| Formula | Space group | System | Functional | Remark | Result | measured |
|---|---|---|---|---|---|---|
| Hf3NbO8 | P-4m2 | -0.75% biaxial strain in the (001) plane | PBEsol | - | theoretical energy gap 0.00 eV | - |
| CdHgMgTe3 | I4mm | at 1 GPa | PBEsol | - | lattice constant a 4.171 Å; lattice parameter c 18.09 Å; volumetric mass density 7.598 g/cm^3; mean nearest-neighbor separation 2.942 Å; ⟨d⟩ from the Mg site to its 6 NNs 2.952 Å | - |
| Mn2N | P-31m | spins up-up-down | r²SCAN | doubtful | mean atomic volume 10.7 Å³/atom | - |
| SiSeS | P4/mbm | - | SevenNet-l3i5 (machine-learned potential) | doubtful: it relaxed to a cell whose proportions differ from the given one's by over 8% | mean atomic volume 19.1 Å³/atom | - |
| FeIr2Al4 | P4/mmm | - | r²SCAN | - | formation energy -0.67 eV atom⁻¹ | - |
| HfZr4C4As | I4/mmm | - | r²SCAN | - | volumetric mass density 7.643 g/cm^3; mean nearest-neighbor separation 2.318 Å; lattice constant a 3.464 Å; lattice parameter c 24.12 Å; ⟨d⟩ from the As site to its 6 NNs 2.519 Å | - |
| C4H10 | P21/c | at 3 GPa | HSE06+D3 | - | lattice constant a 5.318 Å; unit-cell edge length b 4.825 Å; lattice parameter c 7.123 Å; volumetric mass density 1.089 g/cm^3; mean nearest-neighbor separation 1.090 Å; minimum first-shell coordination distance d_min of H 1.088 Å | C4H10 (P21/c): a = 5.708, b = 5.174, c = 7.87 Å (65 K, neutron powder diffraction, on the paper's own axes) |
| C20H20S2 | P-1 | at 2 GPa | HISS | doubtful | effective mass of electrons 2.12 mₑ | - |
| MgMnMo2O8 | P2 | +0.5% biaxial strain in the (010) plane | mBJ | - | largest local magnetic moment (spin contribution) 4.450 μB | - |
| ScCrIr6 | P4/mmm | - | LDA | - | formation energy -0.43 eV atom⁻¹ | - |
| CaGdIrPt | Amm2 | - | LDA | - | magnetic moment per atom 1.75 μB/atom | - |
| GaAlTe2 | P-6m2 | - | r²SCAN+D3(BJ) | - | lattice constant a 4.075 Å; lattice parameter c 17.12 Å; volumetric mass density 4.746 g/cm^3; mean nearest-neighbor separation 2.579 Å | - |